DFT results

r2SCAN gives MgAg2GeSe4 (I-4) a computed bandgap of 1.00 eV. HSE12 gives the (001) surface of α-TeVO4 (P21/c) (18.1 Å film) a computed bandgap of 3.22 eV. r2SCAN predicts that the (110) surface of Fe4Rh5Zn (P4/mmm) (4.2 Å film) has a computed bandgap of 0.00 eV. GAM predicts that Al4GaInSb6 (Cm) has a computed bandgap of 0.26 eV. HSE06 gives the (10-10) surface of Co2Ni2Cu (P-3m1) (8.5 Å film) a computed bandgap of 0.00 eV. HISS gives Ti2Pt3S5Se5 (Cm) (remark: doubtful: the cells may differ in a second way, such as a distortion that only some of them made, so their differences needn't come from the stated change) a computed bandgap of 1.09 eV. HSE12 gives the Sr$_2$Cu$_2$CoO$_2$S$_2$ (1 0 0) surface (I4/mmm, tetragonal) (5.7 Å slab) (remark: doubtful) a computed bandgap of 1.31 eV. PBEsol gives Sc$_2$Ag$_2$Cr$_3$WO$_{16}$ (P-4m2, tetragonal) a computed bandgap of 0.99 eV. HISS predicts that the (110) surface of Cu5Al4 (I4/mmm) (11.1 Å film) has a computed bandgap of 0.00 eV. HSE06 predicts that the CuNiSbS$_3$ (0 1 0) surface (P2$_1$2$_1$2$_1$, orthorhombic) (11.1 Å slab) has a computed bandgap of 1.19 eV. HSE06 gives the (101) surface of Hf4SiP (P4/mcc) (10.1 Å film) a computed bandgap of 0.00 eV. r2SCAN+SOC predicts that the (10-10) surface of Hf3Cu4Si2 (P-62m) (10.8 Å film) has a computed bandgap of 0.00 eV. HSE06 gives CoNiCu$_3$ (R3m, rhombohedral) a computed bandgap of 0.00 eV. HSE06 gives a (110) film of Nb2RuTe4 (about 11 Å thick (on the ordered crystal's own axes), with S for the outermost Te) a computed bandgap of 0.00 eV. HISS+SOC gives UO2F2 (R-3m) a computed bandgap of 5.94 eV. HSE06 gives the TiTaWRu (1 1 0) surface (P4mm, tetragonal) (4.4 Å slab) a computed bandgap of 0.00 eV. PBEsol gives the (001) surface of W2Cr (Cmcm) (4.3 Å film) a computed bandgap of 0.00 eV. HSE06+D3 gives ordered BiSbS$_{1.5}$Te$_{1.5}$ (P2/m, monoclinic) a computed bandgap of 0.43 eV. HSE12s gives the TiNbV (1 1 0) surface (P4/nmm, tetragonal) (8.9 Å slab) a computed bandgap of 0.00 eV. PBEsol+D3 predicts that a sheet of InSiTe3 (P-31m) (3 layers) has a computed bandgap of 0.50 eV. HSE06 gives the TiNiGe$_2$ (1 0 0) surface (P4/nmm, tetragonal) (3.7 Å slab) a computed bandgap of 0.00 eV. HSE06 predicts that the CoSn (10-10) surface (P6$_3$/mmc, hexagonal) (6.7 Å slab) has a computed bandgap of 0.00 eV. Experimentally, bulk CoSn (P6/mmm) has a band gap of 0 eV (metallic, no gap). HSE06@PBE predicts that PbSO$_3$ (P2$_1$/m, monoclinic) has a computed bandgap of 4.36 eV. MS-PBEl gives chalcopyrite In$_{0.5}$Ga$_{0.5}$Sb a computed bandgap of 0.00 eV. When In0.5Ga0.5Sb (alloy, F-43m) is measured, the band gap is 0.43 eV.